BEEF-vdW predicts that a neutral oxygen interstitial defect in Y2ZrN3 in No. 139 (30-atom cell) has a density of states N(E) averaged over approximately EF ± 0.4 eV of 0.142 states/eV per atom.

DFT (PBEsol) predicts that a gallium atom occupying a silicon lattice site in Ti10Ge3Si3 in No. 189 (1 in 6) has a density of states N(E) averaged over approximately EF ± 0.4 eV of 0.712 states/eV per atom.

DFT (r2SCAN) predicts that a palladium atom occupying a cobalt lattice site (site 2 of 2) in RhCo2Ni3Al6 in No. 38 (1 in 4) has a unit-cell edge length a of 2.918 Å, a b lattice parameter of 5.823 Å, a length of lattice vector c of 17.26 Å, an average nearest-neighbor distance at the 8-coordinate dopant site of 2.551 Å and a lattice volume change on a per-atom basis of 3.042 %.

vdW-DF-C09 gives In3PAs2 in No. 44 a calculated energy gap of 0.0 eV. Experimentally, In3PAs2 (alloy, F-43m) has a band gap of 0.7 eV (0 K, transmission edge and photoluminescence).

DFT (PBEsol) predicts that BeGeAs2 in No. 122 has an electron effective mass m* of 0.30 m0.

DFT (r2SCAN) gives a WMo2Co2(110) slab in No. 107 (8.8 Å film) a density of states N(E) averaged over approximately EF ± 0.2 eV of 0.810 states/eV per atom, a spin polarization around the Fermi energy of -26.00 % and a highest spin moment of any atom of 1.181 μ_B.

HSEsol predicts that a Co3Si(100) slab in No. 59 (4.0 Å film) (remark: doubtful: it includes the strain energy of another functional's geometry) has a γ_surf of 1.6 J/m^2.

WC predicts that ScAg3AsPO8 in No. 8 (remark: doubtful: it includes the strain energy of another functional's geometry) has a ΔHf of -1.5 eV per atom.

DFT (r2SCAN) gives a 2D sheet of CrAlSe3 in No. 36 (1 layer) a VBM depth below vacuum of 6.1 eV.

hybrid DFT (HSE06) predicts that Pb substituting for Si (next to 4 Hf and 4 Si) in C49 HfSi2 in Cmcm (5% Pb) has a density of states N(E) averaged over approximately EF ± 0.4 eV of 0.226 states/eV per atom.

DFT (r2SCAN) predicts that a neutral indium vacancy in In2PAs in No. 156 (36-atom cell) has an average outward relaxation of the first-neighbor shell around the defect of 0.132 Å and a maximum atomic displacement in the host lattice of 0.648 Å.

r2SCAN+SOC gives a V4Rh(010) slab in No. 12 (8.3 Å film) (remark: doubtful: it includes the strain energy of another functional's geometry) a γ_surf of 2.8 J/m^2.

TM predicts that a NbNi2Al3(110) slab in No. 123 (4.0 Å film) (remark: doubtful: it includes the strain energy of another functional's geometry) has a γ_surf of 2.2 J/m^2.

r2SCAN+D3(BJ)-ATM predicts that F substituting for N in Ti4N in Cmmm (1 in 6) has a density of states N(E) averaged over approximately EF ± 0.4 eV of 0.714 states/eV per atom.

r2SCAN+D3(BJ) gives a gallium atom occupying a zinc lattice site in Sr2ZnO3 in No. 15 (1 in 4) a substitutional energy of 0.8 eV.

DFT (r2SCAN) gives the (110) surface of MnNi2Ga3 in P4/mmm (5.8 Å film) a mean NN distance of 2.482 Å, a geometric slab thickness excluding atomic radii of 4.535 Å and a closest atom–atom distance of 2.368 Å.

HISS predicts that the (110) face of cesium calcium bromide (CsCaBr3) in No. 63 (12.4 Å film) has a calculated smallest valence-to-conduction band gap at the same k-point of 5.792 eV.

r2SCAN+D3(BJ) predicts that a neutral magnesium vacancy in Ba2MgSeO6 in No. 225 (40-atom cell, from the pure elements) has a formation energy E_f of 7.4 eV.

WC predicts that a 2D sheet of HfZrS3Se in No. 12 (1 layer) (remark: doubtful: it includes the strain energy of another functional's geometry) has a ΔHf of -1.5 eV per atom.

DFT (PBEsol) predicts that a barium atom occupying a lanthanum lattice site in La2Pt6PdB in No. 166 (1 in 8) has a substitutional energy of 1.3 eV.

DFT (r2SCAN) predicts that Co substituting for Ni in CaNi3Cu2 in P6/mmm (1 in 18) (remark: doubtful) has a total magnetization of the cell of 5.491 μ_B.

DFT (r2SCAN) predicts that a LiBa2CuP2(11-20) slab in No. 187 (10.7 Å film) has a VBM depth below vacuum of 3.0 eV.

DFT (r2SCAN) gives a slab model of the (110) surface of Ti2NbRu3 (about 9 Å thick ({110} on the underlying cubic axes), with Ir for the outermost Ru) a calculated energy gap of 0.0 eV.

MACE-MPA-0 (machine-learned potential) gives an aluminum atom occupying a germanium lattice site (site 5 of 5) in Ge5Si in No. 2 (1 in 20) a substitutional energy of 0.3 eV.